| Crystal | Symmetry | System | Theory | Remark | Result | experimental value |
|---|---|---|---|---|---|---|
| C6H4BCl3N2S | C2/m | - | HSE06+D3(BJ) | - | calculated min. direct gap 2.933 eV | - |
| Cu4Pb4SSe4Te | P-1, triclinic | +2.4% biaxial strain in the (100) plane, other dimensions held | LDA | doubtful: the gap is so narrow that the bands may be crossed or inverted | calculated min. direct gap 0.174 eV | - |
| lanthanum vanadate | I4$_1$/a, tetragonal | - | HSE06 | - | calculated min. direct gap 4.886 eV | - |
| CsNa$_2$Sb | Fm$\bar{3}$m, cubic | - | HSEsol | - | calculated min. direct gap 1.420 eV; hole effective mass (harmonic mean over directions) 0.249 m_e | - |
| yttrium niobate | I4$_1$/amd, tetragonal | - | HSE06 | - | calculated min. direct gap 5.684 eV; hole effective mass (harmonic mean over directions) 1.490 m_e | YNbO4 (C2/c): band gap = 4.1 eV |
| ScAgSe$_2$ | P$\bar{3}$m1, trigonal | +2.25% biaxial strain in the (10-10) plane | HSE06 | - | calculated min. direct gap 2.325 eV; hole effective mass (harmonic mean over directions) 0.289 m_e; E$_{strain}$ 6.180 meV per atom; average in-plane stress (tensile positive) 1.732 GPa | - |
| FrKNaP | P-3m1 | - | HSE06 | - | calculated min. direct gap 0.377 eV; isotropic shear modulus μ (Hill approximation) 4.13 GPa; Hill-averaged Young's modulus 9.99 GPa; C$_{11}$ 28.80 GPa; C$_{12}$ 7.76 GPa; C$_{13}$ 1.52 GPa | - |
| Sn6SiO8 | F-43m | - | B3LYP | - | calculated min. direct gap 3.152 eV | - |
| GeI$_3$ | R$\bar{3}$, rhombohedral | at 8 GPa | HSE06+D3 | - | calculated min. direct gap 2.429 eV | - |
| stannite Ag$_2$ZnSiSe$_4$ | - | -1% biaxial strain in the (001) plane | SCAN | - | calculated min. direct gap 0.861 eV | - |
| Fr$_2$NiF$_6$ | Fm$\bar{3}$m, cubic | +0.75% biaxial strain in the (001) plane | DSH | - | calculated min. direct gap 8.224 eV | - |
| Ba$_4$SnGe$_3$O$_{12}$ | P1, triclinic | +2% biaxial strain in the (001) plane | r2SCAN | - | calculated min. direct gap 3.571 eV | - |
| Zn2SnSiO6 | R3 | on the lattice of Zn2SnGeO6 | HSE06@PBE | - | calculated min. direct gap 3.432 eV | - |
| Ge2SSe3 | Cm | - | QSGW | - | calculated min. direct gap 3.328 eV | - |
| MgZnO2 | I-42d | +1.5% biaxial strain in the (001) plane, other dimensions held | r2SCAN-L | - | calculated min. direct gap 2.129 eV | MgZnO2 (alloy, P63mc): band gap = 4.5 eV (film) |
| CoPSe | P21/c | at 6 GPa | PBEsol | doubtful: the gap is so narrow that the bands may be crossed or inverted | calculated min. direct gap 0.650 eV | - |
| Ti4PdPtNi2Si4 | Pm | on the lattice of Hf4PdPtNi2Si4 | HSE03 | - | calculated min. direct gap 0.832 eV | - |
| Li$_5$NBr$_2$ | Immm, orthorhombic | - | DD-RSH-CAM | - | calculated min. direct gap 4.548 eV | - |
| PbHg2BeTe4 | R3m | - | Hartree-Fock | - | calculated min. direct gap 6.253 eV | - |
| Zr2HfS2Se4 | P3m1 | +1.5% biaxial strain in the (0001) plane | PBEsol0 | - | calculated min. direct gap 2.437 eV; median optical transition energy 5.584 eV | - |
| CuCoS2 | P63/mmc | - | MS2 | - | calculated min. direct gap 1.515 eV | - |
| CuV$_3$O$_8$ | C2/m, monoclinic | - | HSE06 | doubtful | calculated min. direct gap 2.618 eV; maximum local spin moment 0.958 Bohr magnetons | - |
| C$_4$H$_5$N$_3$O$_2$ | P1, triclinic | at 1.5 GPa | HSE06+D3(BJ) | - | calculated min. direct gap 3.365 eV | - |
| CaAs$_4$ | P2$_1$/c, monoclinic | - | PBEsol | - | calculated min. direct gap 0.697 eV | - |
| cesium uranate | I4/mmm, tetragonal | - | r2SCANh | - | calculated min. direct gap 3.166 eV | - |
| Cs$_2$AgSbF$_6$ | Fm$\bar{3}$m, cubic | on the lattice of Cs2KSbF6 | PBEsol | - | calculated min. direct gap 2.862 eV | - |
| sodium chloride | - | - | GW (G0W0 from PBE) | - | calculated min. direct gap 8.038 eV | band gap = 9.0 eV (approximate value) |
| SiC$_2$N$_4$ | Pn$\bar{3}$m, cubic | +2% biaxial strain in the (001) plane | HSE06 | - | calculated min. direct gap 5.598 eV; E$_{strain}$ -0.139 meV per atom; average in-plane stress (tensile positive) -0.085 GPa | - |
| SiGe5O12 | Cm | - | HSE06 | - | calculated min. direct gap 5.595 eV | - |
| Rb$_3$Nb$_2$S$_{11}$ | C2/c, monoclinic | - | DSH | - | calculated min. direct gap 3.180 eV | - |
| C$_5$H$_8$NO$_3$PS | P2$_1$/c, monoclinic | at 1.5 GPa | HSE06+D3(BJ) | - | calculated min. direct gap 3.689 eV | - |
| Tl$_2$SnF$_2$Cl$_4$ | C2/m, monoclinic | +2% biaxial strain in the (001) plane, other dimensions held | vdW-DF-cx | - | calculated min. direct gap 3.254 eV | - |